First-principles data

[HSE06 hybrid DFT] PtLaBa2O6 (space group Fm-3m): calculated energy gap = 0.49 eV
[GW (G0W0@r2SCAN)] CuYSrSe2S (space group Cmcm): calculated energy gap = 2.35 eV
[G0W0@HSE06] mixed-valence perovskite AuCsBr3, r2SCAN+rVV10 optimized structure: calculated energy gap = 1.09 eV; vs expt.: band gap 1.6 eV
[HSE06 hybrid DFT] RuLu6O12 (space group R-3): calculated energy gap = 0.48 eV
[HSE06 hybrid DFT] PtSr3NaO6 (space group R-3c): calculated energy gap = 0.64 eV
[GW (G0W0@r2SCAN)] GaInCu2Te4 (space group I-4): calculated energy gap = 1.20 eV; vs expt.: GaInCu2Te4 (alloy, I-42d): band gap 1.27 eV (film, optical absorption)
[HSE06 hybrid DFT] Pu2RbS6 (space group Immm): calculated energy gap = 0.31 eV
[G0W0@HSE06] Pb4V2O4(Se2O5)(SeO3)4 (space group Fdd2), on the r2SCAN structure: calculated energy gap = 4.47 eV
[evGW0] PbCrO4 (space group P21/c), on the r2SCAN structure: calculated energy gap = 3.69 eV; vs expt.: band gap 2.3 eV (monazite, monoclinic P21/n, optical absorption)
[HSE06 hybrid DFT] NaLi4Ag3F12 (space group Im-3): calculated energy gap = 0.13 eV
[HSE06 hybrid DFT] Cu2YF8 (space group I422): calculated energy gap = 0.18 eV
[r2SCAN+U] TaMnSr2O6 (space group P21/c): calculated energy gap = 1.29 eV